Calculated properties

According to r2SCAN meta-GGA, In₃BPSb₃ (#160) has an electronic DOS in a window of about ±0.2 eV centered on the Fermi energy of 0.068 states/eV per atom.
At the DFT (PBEsol) level, Zr₄Hf (#71) (under biaxial strain of +2% in the (010) plane, other dimensions fixed) (remark: without LO-TO splitting) shows a highest phonon wavenumber at q = 0 (without LO–TO splitting) of 160 cm⁻¹.
According to r2SCAN meta-GGA, Al₂Cd₂Se₅ (#164) has a m_h* (harmonic average over directions) of 0.727 m_0.
According to DFT (PBEsol), Ta2VSi6 (C222) has a frequency of the lowest Γ-point optical mode (negative values denote imaginary frequencies) of 117.4 cm⁻¹, a dimensionless electron–phonon coupling λ_el-ph of 0.358 and an electron MFP at 300 K of 6.331 nm.
According to rVV10, 1T-TaS₂ (biaxial ε_∥ = -1.2%, (0001) plane) (remark: without LO-TO splitting) has a highest phonon wavenumber at q = 0 (without LO–TO splitting) of 363 cm⁻¹. Experiment gives unstrained TaS2 (2H, P63/mmc) a highest zone-centre phonon of 404 cm⁻¹ (single crystal, 300 K, Raman spectroscopy).
At the HSE12s level, Cu₄Ti₃Si₂ (#189) shows a cell volume per atom of 13.6 Å^3/atom.
At the DFT (PBEsol) level, GaAlNP (P2221) shows a B_0 of 121 GPa.
According to HSE06+D3, AgCaTeCl (#166) has a theoretical smallest valence-to-conduction band gap at the same k-point of 2.625 eV.
According to DFT-LDA, AuPtNb₂ (#123) (lattice fixed to that of Nb₂PtNi) (remark: doubtful) has an electronic DOS in a window of about ±0.2 eV centered on the Fermi energy of 0.605 states/eV per atom and a mean carrier speed at the Fermi energy of 5.082 10⁵ m/s.
At the HSE06 hybrid DFT level, SrAlF6 (Fm-3m) shows a cell volume per atom of 18.7 Å^3/atom.
At the HSE06 hybrid DFT level, NbTiC2 (Pmmn) shows an electronic DOS in a window of about ±0.2 eV centered on the Fermi energy of 0.248 states/eV per atom, a VRH shear modulus G of 221.7 GPa, a Young's modulus (Voigt–Reuss–Hill average) of 535.6 GPa, a Hill-averaged Poisson ratio of 0.208, an isotropic aggregate V_P of 9.613 km/s and a v_t (polycrystal) of 5.837 km/s.
At the r²SCAN+D3(BJ)-ATM level, NaRhS2 (P-3m1) (+1% uniaxial strain along [11-20]) shows a cell volume per atom of 17.6 Å^3/atom.
At the DFT (PBEsol) level, EuFeCoP2 (I-4m2) shows a frequency of the lowest Γ-point optical mode (negative values denote imaginary frequencies) of 121.6 cm⁻¹.
According to r2SCAN meta-GGA, Au₅V (#123) (remark: not the ground state; doubtful; without LO-TO splitting) has a highest phonon wavenumber at q = 0 (without LO–TO splitting) of 244 cm⁻¹.
At the vdW-DF3-opt2 level, WTiHf (#74) (remark: doubtful: it includes the strain energy of another functional's geometry) shows an E_form of -0.02 eV/atom.
According to WC, Sn₂InFe₃ (#191) (remark: not the ground state) has an E_form of 0.05 eV/atom.